* La$_{2}$Rh [I4/mcm]: DFT-PBE mean atomic volume 28.3 Å³ per atom
* R-Nb2O5 [C2/m]: DFT-r2SCAN mean atomic volume 14.0 Å³ per atom [observed: volume = 14.64 Å³/atom (diffraction)]
* NaInI$_{2}$ [R$\bar{3}$m]: r²SCAN+rVV10 mean atomic volume 37.0 Å³ per atom
* RbGe2F5 [Ima2]: r²SCAN+rVV10 mean atomic volume 19.2 Å³ per atom
* norsethite BaMg(CO$_{3}$)$_{2}$ [R$\bar{3}$c]: DFT-r2SCAN mean atomic volume 12.2 Å³ per atom [observed: BaMg(CO3)2 (R32): volume = 12.21 Å³/atom (diffraction)]
* Rh2BeSi [P21]: DFT-r2SCAN mean atomic volume 12.0 Å³ per atom
* HfTi$_{2}$ [P6/mmm]: DFT-r2SCAN mean atomic volume 19.1 Å³ per atom
* CaIrInH$_{6}$ [F$\bar{4}$3m]: DFT-PBEsol mean atomic volume 11.3 Å³ per atom
* Ba$_{2}$PtAg [P2$_{1}$/m]: DFT-r2SCAN mean atomic volume 32.8 Å³ per atom
* AcCuTe2 [P21/c]: DFT-r2SCAN mean atomic volume 30.3 Å³ per atom
* NaAcS$_{2}$ [P2/m]: DFT-PBEsol mean atomic volume 26.7 Å³ per atom
* Ac$_{3}$SbSe$_{3}$ [Cc]: r²SCAN+rVV10 mean atomic volume 31.1 Å³ per atom